DFT results

ordered Hf₀.₇₅Ti₀.₂₅O₂ [P4̄m2], at 16 GPa by PBE → cell length a 3.489 Å, cell parameter along the c axis 10.07 Å, density 9.630 g/cc, average nearest-neighbour interatomic distance 2.022 Å, shortest Hf–X distance (X in the first shell) 2.029 Å, maximum first-shell Hf–neighbour separation r_max 2.040 Å
Al5 Cu3 Fe1 Ni1 [Cm] by PBE → cell length a 7.060 Å, b-axis lattice constant 4.068 Å, cell parameter along the c axis 9.930 Å, conventional unit cell angle β 90.00 degrees
ordered In₀.₅Ga₀.₅Sb [P3m1], at 6 GPa by PBEsol → cell length a 4.294 Å, cell parameter along the c axis 7.137 Å, density 6.237 g/cc, average nearest-neighbour interatomic distance 2.609 Å, shortest Sb–X distance (X in the first shell) 2.571 Å, maximum first-shell Sb–neighbour separation r_max 2.725 Å
ordered CrSe₀.₅Te₀.₅ [Amm2], -2.25% biaxial strain in the (100) plane by PBEsol → cell length a 6.204 Å, b-axis lattice constant 3.794 Å, cell parameter along the c axis 6.431 Å, density 6.814 g/cc, average nearest-neighbour interatomic distance 2.614 Å, shortest Cr–X distance (X in the first shell) 2.571 Å
Ca3 Cr1 Fe1 O6 [R3̄c] by PBE+U → cell length a 9.278 Å, cell parameter along the c axis 10.66 Å
Ag6TeSe5 [P3m1], +0.75% uniaxial strain along [0001] by PBEsol → cell length a 4.286 Å, cell parameter along the c axis 18.82 Å, density 6.487 g/cc, average nearest-neighbour interatomic distance 2.538 Å, shortest Ag–X distance (X in the first shell) 2.550 Å, maximum first-shell Ag–neighbour separation r_max 2.715 Å
Ba1 La1 O6 P1 Pb1 [F4̄3m] by PBEsol → cell length a 8.136 Å, density 7.529 g/cc, average nearest-neighbour interatomic distance 2.025 Å, shortest P–X distance (X in the first shell) 1.734 Å, maximum first-shell P–neighbour separation r_max 1.734 Å
Ni3 Sb2 Sn2 [C2/m] by PBEsol → cell length a 12.10 Å, b-axis lattice constant 4.022 Å, cell parameter along the c axis 5.301 Å, density 8.772 g/cc, average nearest-neighbour interatomic distance 2.575 Å, conventional unit cell angle β 105.4 degrees
Ge1 Ni3 Pd1 Si3 [Pm], +2% uniaxial strain along [010] by PBE → cell length a 5.312 Å, b-axis lattice constant 3.462 Å, cell parameter along the c axis 5.815 Å, density 6.823 g/cc, average nearest-neighbour interatomic distance 2.344 Å, shortest Si–X distance (X in the first shell) 2.261 Å
GeSi3O8 [P2/m], +1% uniaxial strain along [100] by PBEsol → cell length a 4.290 Å, b-axis lattice constant 2.730 Å, cell parameter along the c axis 8.482 Å, density 4.763 g/cc, average nearest-neighbour interatomic distance 1.792 Å, shortest Si–X distance (X in the first shell) 1.773 Å
Co1 Nb2 O9 Pb3 [Cm] by PBE+U → cell length a 5.762 Å, b-axis lattice constant 17.32 Å, cell parameter along the c axis 4.265 Å, conventional unit cell angle β 90.50 degrees
Cu1 Ni1 Se1 Te1 [R3m], at 12 GPa by PBEsol → cell length a 3.559 Å, cell parameter along the c axis 17.05 Å, density 8.763 g/cc, average nearest-neighbour interatomic distance 2.441 Å, shortest Se–X distance (X in the first shell) 2.394 Å, maximum first-shell Se–neighbour separation r_max 2.455 Å
Al1 As2 In2 Sb1 [P3m1], at 3 GPa by r2SCAN → cell length a 4.246 Å, cell parameter along the c axis 10.51 Å, density 5.344 g/cc, average nearest-neighbour interatomic distance 2.579 Å
ordered Sn₀.₃₇₅Ge₀.₆₂₅ [P3m1] by PBEsol → cell length a 4.226 Å, cell parameter along the c axis 14.03 Å, density 5.506 g/cc, average nearest-neighbour interatomic distance 2.572 Å
LiTl2Bi3Se6 [C2/m], +1.5% biaxial strain in the (010) plane by PBE → cell length a 14.95 Å, b-axis lattice constant 4.228 Å, cell parameter along the c axis 12.55 Å, density 7.121 g/cc, average nearest-neighbour interatomic distance 2.982 Å, shortest Tl–X distance (X in the first shell) 3.207 Å
MgPb2Sn3S6 [P4/mmm] by PBE → cell length a 4.139 Å, cell parameter along the c axis 17.42 Å, density 5.491 g/cc, average nearest-neighbour interatomic distance 2.764 Å
S3 W1 [P6/mmm] by PBEsol → cell length a 9.028 Å, cell parameter along the c axis 4.636 Å, density 4.263 g/cc, average nearest-neighbour interatomic distance 2.323 Å, shortest S–X distance (X in the first shell) 2.318 Å, maximum first-shell S–neighbour separation r_max 2.328 Å
CuCr4VS8 [F-43m] by PBE (remark: not the ground state) → cell length a 9.962 Å, density 3.889 g/cc, average nearest-neighbour interatomic distance 2.326 Å, shortest Cr–X distance (X in the first shell) 2.373 Å, maximum first-shell Cr–neighbour separation r_max 2.442 Å
LaBiO3 [R3c] by PBEsol → cell length a 6.235 Å, cell parameter along the c axis 14.83 Å, density 7.902 g/cc, average nearest-neighbour interatomic distance 2.287 Å, shortest La–X distance (X in the first shell) 2.369 Å, maximum first-shell La–neighbour separation r_max 2.485 Å
I2 S1 Sb2 Se1, 2D form by PBE+D3(BJ) → cell length a 4.098 Å, b-axis lattice constant 8.772 Å, average nearest-neighbour interatomic distance 2.751 Å, geometric thickness (center to center of the outermost atoms) 11.27 Å, shortest Se–X distance (X in the first shell) 2.637 Å, maximum first-shell Se–neighbour separation r_max 2.813 Å
Al2 Cu6 Ga1 In3 O12 [P3̄1m], +1% biaxial strain in the (0001) plane by PBE → cell length a 5.477 Å, cell parameter along the c axis 11.59 Å, density 5.745 g/cc, average nearest-neighbour interatomic distance 1.921 Å, shortest Al–X distance (X in the first shell) 2.017 Å, maximum first-shell Al–neighbour separation r_max 2.017 Å
As1 F6 Tl1 [R3̄] by PBE (remark: doubtful) → cell length a 5.809 Å, cell parameter along the c axis 15.90 Å
ordered Sn₀.₅Ge₀.₅S₀.₂₅Se₁.₇₅ [Cm], +2% uniaxial strain along [001] by PBE+D3(BJ) → cell length a 24.41 Å, b-axis lattice constant 3.685 Å, cell parameter along the c axis 6.543 Å, density 5.648 g/cc, average nearest-neighbour interatomic distance 2.597 Å, shortest Sn–X distance (X in the first shell) 2.618 Å
ordered PbHf₀.₅Ti₀.₅O₃ [I4mm], at 2.5 GPa by r2SCAN → cell length a 5.654 Å, cell parameter along the c axis 8.207 Å, density 9.325 g/cc, average nearest-neighbour interatomic distance 2.052 Å, shortest O–X distance (X in the first shell) 1.832 Å, maximum first-shell O–neighbour separation r_max 2.147 Å
Si4C [C2/m] by PBEsol → cell length a 11.74 Å, b-axis lattice constant 3.606 Å, cell parameter along the c axis 8.709 Å, density 2.569 g/cc, average nearest-neighbour interatomic distance 2.063 Å, conventional unit cell angle β 119.3 degrees
Rb2KFe3O6 [P-1] by PBE+U → cell length a 6.707 Å, b-axis lattice constant 7.505 Å, cell parameter along the c axis 8.859 Å
Ni3 Sn4 [C2/m], +1% uniaxial strain along [010] by PBE → cell length a 12.28 Å, b-axis lattice constant 4.140 Å, cell parameter along the c axis 5.256 Å, density 8.387 g/cc, average nearest-neighbour interatomic distance 2.614 Å, shortest Ni–X distance (X in the first shell) 2.556 Å; vs measured: Ni3 Sn4 (C2/m): a = 12.214, b = 4.06, c = 5.219 Å (diffraction, on the paper's own axes); unstrained Ni3 Sn4 (C2/m): density = 8.65 g/cm³ (298 K)
Al1 Ga2 Lu1 O6 [R3] by PBE → cell length a 5.186 Å, cell parameter along the c axis 13.58 Å, density 6.889 g/cc, average nearest-neighbour interatomic distance 1.958 Å
Co4 Nb2 Ta1 Ti1 [Amm2], -1.6% uniaxial strain along [001] by PBEsol → cell length a 4.172 Å, b-axis lattice constant 6.573 Å, cell parameter along the c axis 7.762 Å, density 10.15 g/cc, average nearest-neighbour interatomic distance 2.527 Å, shortest Ti–X distance (X in the first shell) 2.518 Å
Co2 Fe5 Ni2 Pt1 [P4mm] by r2SCAN → cell length a 2.727 Å, cell parameter along the c axis 16.08 Å, density 9.853 g/cc, average nearest-neighbour interatomic distance 2.481 Å
Ni2GeSi [Pmn21], +1.5% biaxial strain in the (001) plane by PBE → cell length a 3.445 Å, b-axis lattice constant 5.421 Å, cell parameter along the c axis 5.629 Å, density 6.889 g/cc, average nearest-neighbour interatomic distance 2.333 Å, shortest Ge–X distance (X in the first shell) 2.381 Å
Hf3ZrO8 [P-42m], +1.6% biaxial strain in the (001) plane by PBE → cell length a 5.183 Å, cell parameter along the c axis 5.219 Å, density 8.938 g/cc, average nearest-neighbour interatomic distance 2.090 Å, shortest Zr–X distance (X in the first shell) 2.094 Å, maximum first-shell Zr–neighbour separation r_max 2.094 Å